Computed values

EAM (force field) run on Au1 Pt1 in P4/mmm (remark: doubtful: it relaxed to a cell whose proportions differ from the given one's by over 8%) finished: bulk modulus K = 216 GPa
DFT-PBE run on Bi2 Ga1 Tl1 in P4/mmm, at 3 GPa finished: lattice parameter along the a axis = 4.751 angstrom, c-axis lattice parameter = 4.915 angstrom, ρ_calc = 10.36 g/cm3, mean distance to the closest neighbouring atom = 3.359 angstrom, minimum first-shell coordination distance d_min of Tl = 3.359 angstrom, largest Tl–ligand distance in the first coordination shell = 3.418 angstrom
DFT-r2SCAN run on Al4 As3 P1 in P-4m2 (remark: without LO-TO splitting) finished: top zone-centre optical mode = 438 cm^-1
revPBE run on titanium ditelluride, isolated sheet finished: vacuum work function = 4.74 eV
rev-vdW-DF2 run on Hf1 Se3 Te1 Zr1 in P3m1 finished: density of states within about 0.2 eV of the Fermi energy = 0.201 states/eV per atom
DFT-PBEsol run on tetragonal cesium superoxide, -1.2% biaxial strain in the (001) plane finished: average volume per atom = 21.8 A^3/atom; vs experiment: unstrained CsO2 (I4/mmm): volume = 24.55 Å³/atom (diffraction)
DFT-PBE run on Al2 In1 N4 Sc1 in I-4, +2% biaxial strain in the (001) plane finished: average volume per atom = 12.9 A^3/atom
HSE06@PBE run on Si3 Sn1 in P3, on the lattice of GeSi3 finished: theoretical smallest direct gap = 1.097 eV
DFT-PBEsol run on Al3 As4 In2 N1 in R3m finished: lattice parameter along the a axis = 3.960 angstrom, c-axis lattice parameter = 49.08 angstrom, ρ_calc = 4.665 g/cm3, mean distance to the closest neighbouring atom = 2.347 angstrom
LAK run on delafossite PdCoO2 (remark: doubtful) finished: density of states within about 0.2 eV of the Fermi energy = 0.145 states/eV per atom
vdW-DF run on In2 S1 Se1 in P-3m1 finished: directionally averaged hole effective mass (harmonic mean) = 0.195 m0
rev-vdW-DF2 run on Pb3 Se3 Sn1 Te1 in P4mm (remark: doubtful: the gap is so narrow that the bands may be crossed or inverted) finished: theoretical smallest direct gap = 0.071 eV
RPBE run on tin monoxide, isolated sheet, +2.4% uniaxial strain in its plane, at right angles to a shortest lattice vector finished: electron affinity χ = 2.29 eV
DFT-r2SCAN run on Ag1 La4 Mn1 O8 in Cmmm finished: largest atomic spin magnetic moment = 3.690 μB
DFT (LDA) run on zirconium silicate in Cmmm finished: average volume per atom = 10.1 A^3/atom; vs experiment: ZrSiO4 (I41/amd): volume = 10.90 Å³/atom (diffraction)
DFT-PBE run on Br1 K1 Ni2 P1 in I4mm, at 3 GPa finished: average volume per atom = 19.2 A^3/atom
HSE06@PBE run on Al2 Ga1 P3 in Cc finished: theoretical band gap Eg = 2.36 eV
PBE+D3(BJ) run on Mg1 O3 Zn2 in I-4m2, +1% biaxial strain in the (100) plane finished: mean high-frequency relative permittivity = 4.120, mean long-wavelength refractive index = 2.030
AM05 run on Mo1 S1 Te1, isolated sheet (remark: without LO-TO splitting) finished: top zone-centre optical mode = 413 cm^-1
DFT-PBEsol run on Ga1 Mo3 in Pm-3n, on the lattice of V3Ga finished: density of states within about 0.2 eV of the Fermi energy = 0.347 states/eV per atom
rev-vdW-DF2 run on α-mercury sulfide finished: softest optical mode frequency at q = 0 (negative if unstable) = 32.64 cm^-1
PET-OMat-S (machine-learned potential) run on Ge1 Ir4 Si3 in Pm finished: GH = 78.98 GPa, Hill Young's modulus EH = 209.1 GPa
PBE0@PBE run on wurtzite AlN in P63mc, +1% biaxial strain in the (0001) plane finished: theoretical smallest direct gap = 6.024 eV; vs experiment: unstrained AlN (2H, P63mc): band gap = 6.2 eV (direct)
RPBE run on CuIn2 in P-3m1, at 2 GPa finished: average volume per atom = 21.3 A^3/atom